{"compound": "tetragonal Fe2La2O3Te2", "space_group": "I4/mmm", "method": "r2SCAN", "max. atomic moment [μ_B]": 3.20, "magnetic polarization J [T]": 0.00, "min(E_non-FM) − E_FM [meV per magnetic atom]": -25}
{"compound": "tetragonal neptunium tetrachloride (NpCl4)", "space_group": "I4_1/amd", "method": "r²SCAN+rVV10", "max. atomic moment [μ_B]": 2.87, "magnetic polarization J [T]": 0.27, "min(E_non-FM) − E_FM [meV per magnetic atom]": 1}
{"compound": "orthorhombic Cs4Cu3F8", "space_group": "Immm", "method": "PBE", "max. atomic moment [μ_B]": 0.58, "magnetic polarization J [T]": 0.00, "min(E_non-FM) − E_FM [meV per magnetic atom]": -2}
{"compound": "CaMnO2Cl", "space_group": "C2/m", "method": "r²SCAN+U", "max. atomic moment [μ_B]": 3.25, "magnetic polarization J [T]": 0.00, "min(E_non-FM) − E_FM [meV per magnetic atom]": -57}
{"compound": "tetragonal MnRu2Sb", "space_group": "P4/mmm", "method": "r2SCAN", "max. atomic moment [μ_B]": 3.81, "magnetic polarization J [T]": 0.00, "magnitude of the spin polarisation P at the Fermi energy [%]": 0.0, "min(E_non-FM) − E_FM [meV per magnetic atom]": -10.3, "lab value": "MnRu2Sb (Fm-3m): ordered moment 4.4 μB (for Mn, neutron diffraction)"}
{"compound": "orthorhombic CoGeY", "space_group": "Pnma", "method": "r2SCAN", "max. atomic moment [μ_B]": 1.35, "magnetic polarization J [T]": 0.00, "magnitude of the spin polarisation P at the Fermi energy [%]": 0.0, "min(E_non-FM) − E_FM [meV per magnetic atom]": -66}
{"compound": "NaNi2TeO6", "space_group": "C2", "method": "r²SCAN+rVV10", "max. atomic moment [μ_B]": 1.63, "magnetic polarization J [T]": 0.00, "min(E_non-FM) − E_FM [meV per magnetic atom]": -3}
{"compound": "tetragonal Gd2LiN2", "space_group": "P4/nmm", "method": "r2SCAN", "max. atomic moment [μ_B]": 6.93, "magnetic polarization J [T]": 0.00, "magnitude of the spin polarisation P at the Fermi energy [%]": 0.0, "min(E_non-FM) − E_FM [meV per magnetic atom]": -19}
{"compound": "monoclinic bismuth manganite (BiMnO3)", "space_group": "Cc", "method": "r²SCAN+U+rVV10", "max. atomic moment [μ_B]": 3.47, "magnetic polarization J [T]": 0.76, "magnitude of the spin polarisation P at the Fermi energy [%]": 100, "min(E_non-FM) − E_FM [meV per magnetic atom]": 63.2, "lab value": "BiMnO3 (monoclinic perovskite, C2): ordered moment 3.2 μB (for Mn, 20 K, neutron powder diffraction); BiMnO3 (monoclinic perovskite, C2/c): saturation moment per atom 0.72 μB"}
{"compound": "monoclinic CaGeIrO5", "space_group": "C2/c", "method": "r2SCAN", "max. atomic moment [μ_B]": 0.22, "magnetic polarization J [T]": 0.00, "min(E_non-FM) − E_FM [meV per magnetic atom]": -14}
{"compound": "CsCuCl3", "space_group": "R-3", "method": "r²SCAN+rVV10", "max. atomic moment [μ_B]": 0.57, "magnetic polarization J [T]": 0.00, "min(E_non-FM) − E_FM [meV per magnetic atom]": -3, "lab value": "CsCuCl3 (hexagonal, P6122): ordered moment 0.58 μB (for Cu, 4.2 K)"}
{"compound": "h-iron(II,III) oxide", "space_group": "Cmcm", "method": "r2SCAN", "max. atomic moment [μ_B]": 3.69, "magnetic polarization J [T]": 0.00, "min(E_non-FM) − E_FM [meV per magnetic atom]": -134, "lab value": "Fe3O4 (Fd-3m): ordered moment 3.6 μB (single crystal, for Fe, 298 K, B (octahedral) site, possibly 1.2% Ti, room temperature uncertain); Fe3O4 (spinel, Fd-3m): saturation magnetisation 0.6 T (298 K)"}
{"compound": "cubic FeGeRh", "space_group": "F-43m", "method": "r2SCAN", "max. atomic moment [μ_B]": 3.10, "magnetic polarization J [T]": 0.73, "magnitude of the spin polarisation P at the Fermi energy [%]": 100, "min(E_non-FM) − E_FM [meV per magnetic atom]": 146}
{"compound": "UFeGa", "space_group": "P-62m", "method": "r2SCAN", "max. atomic moment [μ_B]": 2.19, "magnetic polarization J [T]": 0.12, "magnitude of the spin polarisation P at the Fermi energy [%]": 50}
{"compound": "monoclinic CoO8Tc2", "space_group": "C2/c", "method": "r2SCAN", "max. atomic moment [μ_B]": 2.55, "magnetic polarization J [T]": 0.00, "min(E_non-FM) − E_FM [meV per magnetic atom]": -2}
{"compound": "monoclinic Co2Ni2O5", "space_group": "C2/m", "method": "r²SCAN+U", "max. atomic moment [μ_B]": 1.65, "magnetic polarization J [T]": 0.00, "min(E_non-FM) − E_FM [meV per magnetic atom]": -79}